crystal & symmetry & case & method & mean atomic volume [Å³/atom] & expt. \\
\hline
CuLi2Sb & F-43m & +2% isotropic strain within the (001) plane & revPBE & 17 & - \\
L12 Pt3Zn & - & - & MACE-MPA-0 (machine-learned potential) & 15 & volume = 14.75 Å³/atom (diffraction) \\
ZnBa2TeO6 & Fm-3m & - & revPBE & 14 & - \\
AgSr2O4 & I4/mmm & under uniaxial strain of +0.5% in the [100] direction & PET-OMat-S (machine-learned potential) & 15 & - \\
Ti3ZrO8 & C222 & - & GFN1-xTB (tight binding) & 11 & - \\
T′-La2CuO4 & I4/mmm & - & GGA-PBE & 15 & La2CuO4 (Cmce): volume = 13.63 Å³/atom (diffraction) \\
silicon dioxide & Ima2 & under uniaxial strain of -1% in the [100] direction & PET-OMAD-S (machine-learned potential) & 18 & unstrained SiO2 (P3221): volume = 12.58 Å³/atom (298 K, diffraction) \\
AlGa3In2As6 & P3m1 & - & r2SCAN meta-GGA & 25 & - \\
InGaAs2 & P3m1 & - & GGA-PBEsol & 25 & - \\
Ti2CaPbO6 & P4/mmm & - & GGA-PBE & 12 & - \\
GaInP2 & P3m1 & +3% isotropic strain within the (0001) plane & PET-OMat-S+D3(BJ) (machine-learned potential) & 24 & - \\
AlIn4As5 & I-4m2 & - & MACE-MPA-0 (machine-learned potential) & 28 & - \\
GaInPSb & R3m & +0.75% isotropic strain within the (0001) plane & MACE-MPA-0 (machine-learned potential) & 28 & - \\
ReMoS3Se & Pm & - & rVV10 & 19 & - \\
HfSi5N8 & F-43m & - & PET-OMAD-S (machine-learned potential) & 9 & - \\
Ti2CaBaO6 & P4/mmm & - & GGA-PBEsol & 12 & - \\
V2TiHfO8 & Cmm2 & +2% isotropic strain within the (010) plane & r2SCAN meta-GGA & 11 & - \\
zirconium titanate & I-4m2 & +2% isotropic strain within the (001) plane & GGA-PBE & 13 & - \\
lithium zinc antimonide & P6_3mc & - & DFT-LDA & 19 & - \\
GaInSSe & P-6m2 & +0.75% isotropic strain within the (0001) plane & PBE+D3(BJ) & 26 & - \\
TiHfSr2O6 & Amm2 & - & r2SCAN meta-GGA & 13 & - \\
PdCo2 & I4/mcm & - & EAM (force field) & 14 & - \\
V2MnNiO7 & C2 & - & SevenNet-l3i5 (machine-learned potential) & 13 & - \\
CoPt2NiGe4 & Pm & - & GGA-PBEsol & 15 & - \\